Simulation summary

Task: estimate the DFT (PBEsol) result for orthorhombic CuZr3N (Pmmm) (remark: without LO-TO splitting).
Answer: maximum zone-center phonon frequency (no LO-TO splitting) 620 cm^-1

Q: What does r2SCAN meta-GGA give for Ti6SeO5 (P-62m) (+1% biaxial strain in the (10-10) plane) (remark: without LO-TO splitting)?
A: The maximum zone-center phonon frequency (no LO-TO splitting) is 467 cm^-1.

Task: estimate the PET-OMat-S (machine-learned potential) result for orthorhombic BaSrCaFeO5 (Imm2) (remark: without LO-TO splitting).
Answer: maximum zone-center phonon frequency (no LO-TO splitting) 558 cm^-1

Q: What does r²SCAN+D3(BJ) give for PtNO2F6 (Cmmm) (remark: without LO-TO splitting)?
A: The maximum zone-center phonon frequency (no LO-TO splitting) is 2446 cm^-1.

Q: What does DFT-LDA give for MgInBr2Cl (P4/mmm) (+1% uniaxial strain along [110]) (remark: without LO-TO splitting)?
A: The maximum zone-center phonon frequency (no LO-TO splitting) is 370 cm^-1.

Task: estimate the PET-OMat-S (machine-learned potential) result for hexagonal LuCuSi (P63mc) (+2% (0001) biaxial strain) (remark: without LO-TO splitting).
Answer: maximum zone-center phonon frequency (no LO-TO splitting) 302 cm^-1

Task: estimate the DFT (PBEsol) result for cubic K2LaRuO6 (Fm-3m) (remark: without LO-TO splitting).
Answer: maximum zone-center phonon frequency (no LO-TO splitting) 792 cm^-1

Q: What does r2SCAN meta-GGA give for rhombohedral caesium hexafluorobromate (CsBrF6) (R-3m) (+1.5% (11-20) biaxial strain) (remark: without LO-TO splitting)?
A: The maximum zone-center phonon frequency (no LO-TO splitting) is 558 cm^-1.
Measurements on unstrained CsBrF6 (R-3) find a highest zone-centre phonon of 562 cm⁻¹ (powder, Raman).

Q: What does DFT (PBEsol) give for orthorhombic Ag2CuIn (Pmm2) (remark: without LO-TO splitting)?
A: The maximum zone-center phonon frequency (no LO-TO splitting) is 170 cm^-1.

Q: What does DFT (PBEsol) give for RbAgGe2 (P4/mmm) (remark: without LO-TO splitting)?
A: The maximum zone-center phonon frequency (no LO-TO splitting) is 408 cm^-1.

Task: estimate the r²SCAN+D3(BJ)-ATM result for trigonal RbLiPdF6 (P312) (remark: without LO-TO splitting).
Answer: maximum zone-center phonon frequency (no LO-TO splitting) 611 cm^-1

Q: What does DFT (PBEsol) give for hexagonal AlAgZn (P-6m2) (remark: without LO-TO splitting)?
A: The maximum zone-center phonon frequency (no LO-TO splitting) is 186 cm^-1.